First-principles data

1. CaNi2Al (P63/mmc): r²SCAN+rVV10 net moment 0.00 μB per atom
2. NbFe (R-3m): PBEsol+DMFT at 600 K with a fixed double counting magnetic ions' share of the states at the poorer edge of the gap by DMFT, taken as 0 if there is no gap or a wide band sets it 0.00 %
3. Ta<sub>2</sub>WRe (Fm-3m), (111) slab: r2SCAN meta-GGA work function 3.92 eV
4. wurtzite MgTe: r2SCAN meta-GGA volume 33.8 Å³ per atom [lab value: volume 33.00 Å³/atom (diffraction)]
5. In<sub>4</sub>As<sub>3</sub>Te (I-42m): r²SCAN+rVV10 density 5.41 g/cm³, energy above competing phases 108 meV/atom, cohesive energy 3.05 eV/atom, states at Fermi level 0.30 per eV per atom
6. Zr2InC MAX phase (P63/mmc): r2SCAN meta-GGA net moment 0.00 μB per atom
7. NiAs-type TiSb, double counting: fixed, bands: r2scan, kelvin: 600: r²SCAN+DMFT at 600 K with a fixed double counting magnetic ions' share of the states at the poorer edge of the gap by DMFT, taken as 0 if there is no gap or a wide band sets it 0.00 %
8. Zr<sub>2</sub>S (Pnnm), (010) slab: GGA-PBEsol work function 3.60 eV
9. Si: r²SCAN+rVV10 bulk modulus 99 GPa [lab value: bulk modulus 98.8 GPa (diamond)]
10. Sr<sub>4</sub>Mo<sub>3</sub>O<sub>10</sub> (I4/mmm): r2SCAN meta-GGA density 5.87 g/cm³, energy above competing phases -1 meV/atom, cohesive energy 5.77 eV/atom, states at Fermi level 0.17 per eV per atom
11. Ca<sub>2</sub>Si<sub>5</sub>N<sub>8</sub> (Cc): r2SCAN meta-GGA shear modulus 97 GPa, Young's modulus 246 GPa
12. Gd<sub>2</sub>Rh<sub>2</sub>Hg (P4/mbm), (201) slab: r²SCAN+rVV10 surface energy 1.28 J/m²
13. SrIn<sub>2</sub>P<sub>2</sub> (P6<sub>3</sub>/mmc): r²SCAN+rVV10 shear modulus 38 GPa, Young's modulus 94 GPa
14. Pt<sub>2</sub>Bi<sub>3</sub>Sb (P2<sub>1</sub>), (001) slab: r²SCAN+rVV10 surface energy 0.87 J/m²
15. Ti<sub>2</sub>VPd (Fm-3m), double counting: fixed, bands: r2scan, kelvin: 600: r²SCAN+DMFT at 600 K with a fixed double counting magnetic ions' share of the states at the poorer edge of the gap by DMFT, taken as 0 if there is no gap or a wide band sets it 0.00 %
16. SrCa<sub>4</sub>O<sub>5</sub> (C2/m): r2SCAN meta-GGA bulk modulus 110 GPa